{"compound": "Zr4ON", "space_group": "I41md", "method": "DFT-r2SCAN", "magnetic moment [Bohr magnetons per atom]": 0.00}
{"compound": "monoclinic YTa3O9", "space_group": "P21/m", "method": "a calculation of effective masses (r2SCAN on HSE06's structure, without spin-orbit coupling)", "⟨m_h*⟩ [mₑ]": 2.91, "hole effective mass in the lightest direction [mₑ]": 1.52, "m_h* along the heaviest direction [mₑ]": 12.59, "density of states effective mass of holes m_dh [mₑ]": 9.24, "VB1–VB2 splitting at the VBM [eV]": 0.12, "closest approach in energy of the top valence band to the next lower band around the VBM [eV]": 0.00}
{"compound": "orthorhombic disilver trioxide", "space_group": "Fdd2", "method": "Slack's formula on r2SCAN's elastic constants", "κ_L (Slack, 300 K) [W/mK]": 2.65}
{"compound": "monoclinic Bi4Te3S3", "space_group": "Cm", "method": "rev-vdW-DF2", "crystallographic density D_x [g/cm^3]": 7.15, "signed distance to the hull of all other phases (positive above) [meV per atom]": 10}
{"compound": "tetragonal Ti4CrTe2", "space_group": "I4/mcm", "method": "DFT-r2SCAN", "E_f [eV atom⁻¹]": -0.47}
{"compound": "tetragonal Pb2OF2", "space_group": "P42/nmc", "method": "r2SCAN with independent particles and HSE06's gap, at long wavelengths", "independent-particle birefringence Δn in the long-wavelength limit": 0.022, "n(0) (IPA)": 2.00}
{"compound": "tetragonal Ca2LaGeN(110) slab", "space_group": "P4/mmm", "method": "DFT-r2SCAN", "ionization energy [eV]": 1.92}
{"compound": "orthorhombic Sr2SnSe4", "space_group": "Ama2", "method": "r2SCAN+rVV10", "cell volume per atom [Å³/atom]": 30.1}
{"compound": "pyroxene-type BiGaO3", "method": "DFT-r2SCAN", "bulk modulus B_0 [GPa]": 94}
{"compound": "WRu3", "space_group": "P63/mmc", "system": "(0001) surface", "method": "r2SCAN+rVV10", "E_vac − E_F [eV]": 4.78}
{"compound": "rhombohedral PdPt2Sb2", "space_group": "R-3m", "method": "DFT-r2SCAN", "crystallographic density D_x [g/cm^3]": 12.33, "signed distance to the hull of all other phases (positive above) [meV per atom]": 2, "cohesive energy E_c [eV atom⁻¹]": 4.53, "total density of states (TDOS) at E_F [per eV per atom]": 0.35}
{"compound": "orthorhombic Ba6PdAu2", "space_group": "Pnnm", "method": "DFT-r2SCAN", "E_f [eV atom⁻¹]": -0.53}
{"compound": "wolframite InTaO4", "space_group": "P2/c", "system": "gap: G0W0, wavelength: 532, pitch: 239, height: 266", "method": "Meep, on r2SCAN with the gap of G0W0 from r2SCAN", "efficiency of one zone of a flat lens at a wavelength of 532 nm [%]": 29.4}
{"compound": "orthorhombic CaZrO3", "space_group": "Pnma", "method": "DFT-r2SCAN", "crystallographic density D_x [g/cm^3]": 4.62, "signed distance to the hull of all other phases (positive above) [meV per atom]": -20, "cohesive energy E_c [eV atom⁻¹]": 6.85, "experiment": "density = 4.621 g/cm³ (perovskite type, X-ray cell volume)"}
{"compound": "cubic Pr3InO", "space_group": "Pm-3m", "method": "r2SCAN+rVV10", "cell volume per atom [Å³/atom]": 25.0, "experiment": "volume = 24.73 Å³/atom (120 K, diffraction)"}
{"compound": "monoclinic YCr2SbO8", "space_group": "P21", "method": "r2SCAN+U", "maximum on-site magnetic moment [μ_B]": 0.79, "magnetization [T]": 0.14, "energy advantage of parallel spin alignment over the best alternative arrangement [meV per magnetic atom]": 3}
{"compound": "rhombohedral Th2CN", "space_group": "R-3m", "method": "phonons alone in r2SCAN, at 300 K", "r2SCAN electron mean free path at 300 K [nm]": 6.2}
{"compound": "tetragonal Mg2HgCdSe4", "space_group": "I-42m", "method": "an optimally tuned hybrid with spin-orbit coupling", "calculated band-gap energy [eV]": 2.46}
{"compound": "monoclinic Zr8C4O3", "space_group": "C2/m", "method": "DFT-r2SCAN", "intraband plasma energy at the r2SCAN level [eV]": 3.31, "r2SCAN resistivity of a square wire of width 8 nm at 300 K [micro-ohm cm]": 64.8, "r2SCAN electron-phonon resistivity at 77 K in the Ziman approximation [micro-ohm cm]": 4.05, "Drude relaxation time at 300 K (r2SCAN) [fs]": 9.3, "phonon-limited temperature coefficient of resistivity α (r2SCAN, 300 K) [% per K]": 0.434, "electrical resistivity anisotropy ratio (max/min)": 1.76}
{"compound": "orthorhombic BaAu2GeSe4", "space_group": "I222", "method": "DFT-HSE06", "calculated smallest direct band-gap energy E_g,dir [eV]": 1.04}
{"compound": "Nd2Cu2Tl", "space_group": "Cmmm", "system": "no spin", "method": "DFT-r2SCAN", "crystallographic density D_x [g/cm^3]": 8.85, "total density of states (TDOS) at E_F [per eV per atom]": 0.835}
{"compound": "orthorhombic La3AlO6", "space_group": "Cmc21", "method": "r2SCANh", "cell volume per atom [Å³/atom]": 15.5}
{"compound": "hexagonal Lu2NS", "space_group": "P63/mmc", "method": "the bands' velocities (r2SCAN, with PBEsol's spin-orbit correction)", "r²SCAN intraband plasma frequency with spin-orbit coupling correction, if any [eV]": 4.17}
{"compound": "hexagonal Zr5Sn3Si(11-20) slab", "space_group": "P63/mcm", "method": "r2SCAN+rVV10", "surface energy γ [J m-2]": 1.86}